Simulation summary

PBE predicts that the point defect V_Cs[0] in Cs₃Y₃N₂ (P-62m) (24-atom cell, μ_i = μ_i(pure element)) has an energy of formation of -0.31 eV.

PET-OMat-S (machine-learned potential) predicts that a (100) slab of monoclinic CoGe (17.4 Å thick film) has a specific surface energy of 1.65 J/m².

PBE predicts that YScN₂ (P4/mmm) has a volume per atom of 13.2 Å³/atom.

LDA predicts that In substituting for Mg (site 1 of 4) in Mg6CuSn (Amm2) (16.7% In) has a density of states within about 0.4 eV of the Fermi energy of 0.344 states/eV per atom.

HSE06 predicts that GeSn3O8 (R3m) has a computed energy gap of 3.45 eV.

PBE predicts that the point defect V_Al[0] (site 1 of 3) in Al₃GaO₆ (Cm) (30-atom simulation cell) has a computed largest E_g near the Fermi energy of 3.738 eV and a computed energy of the lowest unoccupied state relative to the highest occupied state of 0.000 eV. Experimentally, Al3GaO6 (alloy, R-3c) has a band gap of 7.88 eV (film, XPS energy-loss onset).

LDA predicts that a (010) slab of MnP-type PtSi (9.1 Å thick film) (remark: doubtful: it includes the strain energy of another functional's geometry) has a specific surface energy of 1.73 J/m².

PBE gives the (10-10) surface of 4H-ZnS (P63mc) (13.3 Å film) an EA of 3.99 eV. When ZnS (zincblende, F-43m) is measured, the electron affinity is 3.9 eV.

r2SCAN predicts that a neutral Zn-on-Hg antisite in Mg2HgZnO4 (Amm2) (32-atom cell) has a computed largest E_g near the Fermi energy of 1.271 eV and a computed energy of the lowest unoccupied state relative to the highest occupied state of 1.271 eV.

PBEsol predicts that an isolated sheet of Hf₂ZrSe₄S₂ has an average distance from each atom to its closest neighbor of 2.584 Å, a thickness between the outermost atoms of 3.193 Å, an a-axis lattice constant of 6.378 Å, a cell length b of 11.04 Å, an avg. distance from Se to its 3 NNs of 2.666 Å and an avg. distance from S to its 3 NNs of 2.530 Å.

r2SCAN predicts that an isolated sheet of Sn₃GeTeS₃Se₄ (remark: doubtful: it includes the strain energy of another functional's geometry) has an enthalpy of formation of -0.32 eV atom⁻¹.

PET-OMat-S+D3(BJ) (machine-learned potential) predicts that the point defect V_N[0] (next to 1 Al, 1 Ga and 2 In) in InGa₃Al₂N₆ (Cm) (36-atom cell, μ_i = μ_i(pure element)) has an energy of formation of 1.79 eV.

PBEsol gives the (110) surface of RhNiAl2 (P4/mmm) (8.3 Å film) a work function φ of 4.85 eV.

PBEsol gives the (100) surface of CsMnP (P4/nmm) (7.6 Å film) an average distance from each atom to its closest neighbor of 2.623 Å, a slab thickness between the outermost nuclei of 5.942 Å and a minimum atomic pair distance r_min of 2.186 Å.

PBE predicts that Ga₂Al₂SbAs₃ (R3m) (remark: doubtful: the cell and its end members may not have kept one structure) has a mixing enthalpy with respect to R3m GaAlSb₂ and R3m GaAlAs₂ of 19.31 meV atom⁻¹.

LDA predicts that ZnInGaTe₄ (I-4) has an enthalpy of formation of -0.33 eV atom⁻¹.

PBEsol gives M'-YTaO4 (P2/c) a static dielectric constant of 16.3.

LDA predicts that the point defect Ta_Mo in Na₂MoO₄ (Fd-3m) (sublattice concentration 1/8) has a computed largest E_g near the Fermi energy of 4.234 eV and a computed energy of the lowest unoccupied state relative to the highest occupied state of 0.000 eV. Experiment gives undoped Na2MoO4 (Fd-3m) an optical gap of 4.57 eV (absorption edge from [F(R)hv]^2 plot, UV-Vis diffuse reflectance).

PBEsol predicts that the (11-20) surface of Nb2CN (P3m1) (9.8 Å film) has a density of states within about 0.2 eV of the Fermi energy of 0.563 states/eV per atom.

PBE predicts that a (11-20) slab of PtCoO₂ delafossite (4.3 Å thick film) has a work function φ of 4.78 eV.

PBEsol predicts that the point defect Biᵢ[0] in NaBiF₆ (Fm-3m) (32-atom simulation cell) (remark: doubtful) has a net magnetic moment of the simulation cell (spin only) of 0.222 μ_B and a largest local spin magnetic moment μ_spin of 0.013 μ_B.

PBE predicts that a (100) slab of LiFeAs (P4/nmm) (3.8 Å thick film) has an average distance from each atom to its closest neighbor of 2.428 Å, a slab thickness between the outermost nuclei of 2.209 Å and a minimum atomic pair distance r_min of 2.356 Å.

PBEsol predicts that a (11-20) slab of HgZnTe₂ (R3m) (11.1 Å thick film) has an EA of 4.12 eV.

CHGNet 0.3.0+D3(BJ) (machine-learned potential) predicts that Sn₄TeS₃Se₄ (P3m1) has a volume per atom of 24.4 Å³/atom.